{"compound": "Cs4Sn2Te7", "space_group": "C2/c", "method": "r2SCAN+rVV10", "atomic volume [Å³ per atom]": 45.6}
{"compound": "ZnZr8N4", "space_group": "I4/m", "method": "r2SCAN", "atomic volume [Å³ per atom]": 16.2}
{"compound": "SrW4O12", "space_group": "Im-3m", "method": "r2SCAN", "atomic volume [Å³ per atom]": 13.3}
{"compound": "Ba2CrO4", "space_group": "P21/c", "method": "r2SCAN+U", "atomic volume [Å³ per atom]": 17.0, "experiment": "Ba2CrO4 (Pna21): volume = 16.76 Å³/atom (diffraction)"}